DFT results

formula, space group, case, theory, remark, result, observed
tetragonal Cs1 I6 Rb1 Sr2, "P4/mmm, tetragonal", at 2 GPa, DFT-PBEsol, -, electron effective mass m* 0.34 m_e, -
orthorhombic Cd1 Te3 Zn2, "C222_1, orthorhombic", +0.75% biaxial strain in the (100) plane, revPBE+D3, -, direction-averaged hole mass mh (harmonic mean) 0.217 m_e; E_strained − E_unstrained 0.459 meV/atom; half-trace of the in-plane stress tensor (compression negative) 0.308 GPa, -
cubic cadmium zirconate (CdZrO3), "Pm-3m, cubic", -, MACE-MPA-0 (machine-learned potential), without LO-TO splitting, maximum zone-center phonon frequency (no LO-TO splitting) 595 1/cm, -
rhombohedral Ge3 Si5 Sn2, "R3m, rhombohedral", +0.75% biaxial strain in the (0001) plane, DFT-PBE, -, unit-cell parameter a 4.121 Å; cell length c 50.08 Å; density 4.029 g/cm^3; mean nearest-neighbour distance 2.457 Å; shortest Sn–neighbor distance in the first coordination shell 2.563 Å; longest Sn–X distance (X = first-shell neighbor) 2.682 Å, -
hexagonal Ge1 Ta1, "P6_3/mmc, hexagonal", -, DFT (r2SCAN), -, density of states N(E) averaged over approximately EF ± 0.2 eV 0.794 states/eV per atom; average vF 4.338 10⁵ m/s, -
tetragonal Ge1 Pd2 Si1, "P4/mmm, tetragonal", -, AM05, -, volume 14.6 Å³/atom, -
L10 NiFe, "P4/mmm, tetragonal", -, DFT-PBE, -, magnetization M 1.57 μB/atom, "Fe0.5Ni0.5 (alloy, Fm-3m): saturation moment per atom = 1.56 μB (single crystal, 300 K, disordered, volume magnetization)"
rhombohedral Bi1 Sb3 Te6, "R3m, rhombohedral", -1.5% biaxial strain in the (0001) plane, CHGNet 0.3.0+D3(BJ) (machine-learned potential), -, E_strained − E_unstrained 0.669 meV/atom; half-trace of the in-plane stress tensor (compression negative) -0.235 GPa, -
tetragonal Al2 O6 Sr1 Zr1, "P4/mmm, tetragonal", -, DFT-PBE, -, theoretical minimum direct band gap 2.306 eV, -
trigonal Pb3 S1 Se1 Te1, "P3m1, trigonal", -, WC, -, theoretical minimum direct band gap 0.346 eV, -
monoclinic Ge3 Sn1 Te4, "C2/m, monoclinic", -, DFT (r2SCAN), -, formation energy -0.06 eV/atom, -
orthorhombic Fe1 Ni6 Pt1, "Cmmm, orthorhombic", -, SevenNet-0 (machine-learned potential), -, compression modulus 213 GPa, -
monoclinic Co3 Ni1, "P2/m, monoclinic", +0.5% uniaxial strain along [001], EAM (force field), -, E_strained − E_unstrained 0.218 meV/atom; uniaxial normal stress (compression negative) 1.220 GPa, -
trigonal As3 Ga4 In2 P3, "P3m1, trigonal", -, PET-OMat-S (machine-learned potential), -, formation energy -0.28 eV/atom, -
fcc ruthenium metal, -, -, GFN1-xTB (tight binding), -, volume 14.1 Å³/atom, Ru (P63/mmc): volume = 13.55 Å³/atom (diffraction)
hexagonal Br2 Mo1 N2 Sn1, "P-6m2, hexagonal", -, MACE-MPA-0 (machine-learned potential), -, lowest Γ-point phonon frequency excluding acoustic modes (imaginary reported as negative) -287.0 1/cm, -
rhombohedral Lu1 O6 Y3, "R3, rhombohedral", -, rSCAN, doubtful: it includes the strain energy of another functional's geometry, formation energy -3.89 eV/atom, -
Ga2SeS, -, "sheet, -1% biaxial strain in its plane", HSE06@PBE, -, theoretical minimum direct band gap 3.599 eV, -
hexagonal Sb2 Ta1 W1, "P-6m2, hexagonal", -, DFT-PBE, -, density of states N(E) averaged over approximately EF ± 0.2 eV 0.691 states/eV per atom; average vF 3.510 10⁵ m/s, -
chalcopyrite ZGP, -, "+1.5% uniaxial strain along [001], other dimensions held", DFT-PBEsol, -, ε(0) 14.1, "unstrained ZnGeP2 (chalcopyrite, I-42d): static permittivity = 11.48"
tetragonal Al2 Fe1 La3 O9, "P4/mmm, tetragonal", "+3% uniaxial strain along [001], other dimensions held", DFT-PBE, doubtful, largest local magnetic moment (spin contribution) 3.036 Bohr magnetons; E_strained − E_unstrained 5.617 meV/atom, -
tetragonal Ca1 Co2 O4 Sr1, "I4/mmm, tetragonal", +1.5% biaxial strain in the (110) plane, DFT-PBE, -, magnetization M 0.52 μB/atom, -
hexagonal rubidium cadmium tribromide (RbCdBr3), "P6_3/mmc, hexagonal", -, rSCAN, -, formation energy -1.52 eV/atom, "RbCdBr3 (Pnma): formation enthalpy = -727 kJ/mol, or -1.507 eV per atom (by solution calorimetry)"
rhombohedral antimony(III) selenide, -, -, PBE+D3, -, formation energy -0.26 eV/atom, "Sb2Se3 (orthorhombic, Pnma): formation enthalpy = -127.6 kJ/mol, or -0.2645 eV/atom (298 K)"